First-principles data

We ran r2SCAN+rVV10 on the orthorhombic ZrPd2(110) surface (space group Immm) and found that its E_vac − EF is 4.16 eV. We ran r²SCAN on the cubic CaRhP(201) surface (space group P213) and found that its E_vac − EF is 3.86 eV. We ran r²SCAN on monoclinic Ga2Si2O7 (space group P21/c) and found that its crystal density is 4.23 g/cm^3, its decomposition energy (negative if stable) is 32 meV atom⁻¹ and its E_coh is 5.70 eV/atom. We ran r2SCANh on BiGaO3 (space group Pcca) and found that its volume per atom is 13.8 Å³ per atom. When triclinic Al17O21N3 (space group P1) is calculated with r2SCANh, the calculated minimum vertical gap between the valence and conduction bands is 5.91 eV, the crystal density is 3.73 g/cm^3 and the decomposition energy (negative if stable) is 55 meV atom⁻¹. We ran r2SCAN+U on fresnoite-type Rb2V3O8 and found that its lowest zone-center optical phonon frequency is 35 cm^-1. We ran Boltzmann equation in r2SCAN on rhombohedral CdAl4Sb4S (space group R3m) and found that its fractional contribution of intermode tunnelling to κph at room temperature from the phonon Boltzmann equation in r2SCAN is 0.47 %, its max/min LTC anisotropy at room temperature (DFT-r2SCAN + BTE) is 1.96, its 300 K lattice thermal conductivity (LTC) in the lowest-κ direction from r2SCAN Boltzmann transport calculations is 7.54 W m-1 K-1, its average relative linewidth ⟨Γ/ω⟩ at room temperature from the r2SCAN phonon Boltzmann equation is 0.68 % and its isotropic average of the lattice thermal conductivity at room temperature at the r2SCAN level is 12.36 W m-1 K-1. In the lab, ZnS (F-43m) shows a thermal conductivity of 27 W/(m K) (cubic, single crystal, undoped) and a thermal conductivity of 27 W/(m K) (300 K). When sphalerite (zinc monosulfide) is calculated with r2SCAN+rVV10, the r2SCAN phonon thermal conductivity in the a direction at room temperature from Boltzmann transport theory is 38.64 W m-1 K-1, the b-axis κl at room temperature obtained by solving the BTE with the r²SCAN functional is 38.64 W m-1 K-1, the lattice thermal conductivity κL in the c direction at room temperature from the phonon BTE with the r2SCAN functional is 38.64 W m-1 K-1, the Λ50 at room temperature (phonon BTE, r2SCAN) is 303.4 nm, the isotopically pure average lattice thermal conductivity at room temperature (r2SCAN, BTE) is 44.46 W m-1 K-1 and the 4-phonon to total scattering rate ratio for heat-carrying modes (phonon BTE, r2SCAN, 300 K) is 20.0 %.